Calculated properties

Task: estimate the DFT-r2SCAN result for K2Na5O2Cl3 [I4/mmm, tetragonal].
Answer: net magnetic moment μ 0.0 μB per atom

Task: estimate the GW (G0W0 from r²SCAN) result for zircon-type scandium phosphate.
Answer: theoretical VBM–CBM gap 8.0 eV
Experiment gives ScPO4 (I41/amd) a band gap of 7.2 eV.